rutile GeO₂ in No. 136, (001) facet, 8.7 Å thick film
functional: PBE+D3(BJ)
calculated VBM–CBM gap: 0.4 eV
experiment: bulk GeO2 (rutile, P42/mnm): band gap = 4.6 eV

Ga₆P₂As₃Sb in No. 156, neutral antisite P on the Ga sublattice (site 5 of 6), 36-atom host supercell, chemical potentials taken from the elemental phases
functional: MACE-MPA-0 (machine-learned potential)
E_form: 2.1 eV

Li₂GeO₃ in No. 36, (100) facet, 14.4 Å thick film
functional: HSE06@PBE
calculated minimum vertical band gap: 5.604 eV
experiment: bulk Li2GeO3 (Cmc21): optical gap = 6.0 eV

ordered PbS₀.₅Se₀.₅ in No. 166, Cl replacing S, 1 of 7 replaced
functional: LAK
remark: doubtful: it includes the strain energy of another functional's geometry
substitutional energy: -0.2 eV